First-principles data

Task: estimate the DFT-r2SCAN result for Ti3TaIn2C2 (P3m1).
Answer: volume 15.1 A^3/atom

Task: estimate the DFT-r2SCAN result for A-site-ordered perovskite LaCu3Ru4O12.
Answer: volume 10.4 A^3/atom

Q: What does DFT-r2SCAN give for monoclinic Si2C6H18S (C2/c)?
A: The volume is 10.9 A^3/atom.
Experimentally, it has a volume of 10.43 Å³/atom (100 K, diffraction).

Task: estimate the DFT-r2SCAN result for tetragonal AgAl3As2Se2 (P-4m2).
Answer: volume 23.8 A^3/atom

Q: What does r2SCAN+U give for O'3-NaNiO2 (C2/m)?
A: The volume is 9.8 A^3/atom.
In the lab, NaNiO2 (C2/m) shows a volume of 9.98 Å³/atom (diffraction).

Task: estimate the DFT-r2SCAN result for tetragonal ZrNb2O6 (P42/mnm) (treated as non-magnetic).
Answer: volume 12.2 A^3/atom

Task: estimate the r2SCAN+rVV10 result for orthorhombic LaTh3N4 (Cmmm).
Answer: volume 17.4 A^3/atom

Q: What does DFT-r2SCAN give for tetragonal Pd5PbAs (P4/mmm)?
A: The volume is 16.8 A^3/atom.